Compound; Space group; Theory; Mean atomic volume [A^3/atom]; measured
RbMo3Te3; P63/m; r2SCAN+rVV10; 27.6; -
ErCrB4; Pbam; r²SCAN; 9.6; -
La2Rh4BiAs3; P-4m2; r²SCAN; 19.7; -
CuMnTe2; P-4m2; r2SCAN+rVV10; 27.2; -
Ba2LaNbO6; Pn-3; r²SCAN; 16.3; Ba2LaNbO6 (C2/m): volume = 16.10 Å³/atom (diffraction)
CsYMnS3; Cmcm; r2SCAN+rVV10; 27.2; -
SrPt2P; P6222; r²SCAN; 19.9; -
Ce6Pa4O19; Cm; r²SCAN; 14.4; -
HfPtGe; Pnma; r²SCAN; 16.8; -
Rb2PuTa3O12; R-3m; r2SCAN+U; 16.3; -
HfMoCr; Imma; r²SCAN; 16.7; -
Rb2GdYO4; P-3m1; r²SCAN; 17.4; -
Ba11Sr4; P42/mnm; r²SCAN; 65.3; -
NaSe2; I-42d; r2SCAN+rVV10; 25.8; volume = 26.44 Å³/atom (diffraction)
ScSnF5; Immm; r²SCAN; 17.3; -
Mg2NiIr; Fm-3m; r²SCAN; 14.2; -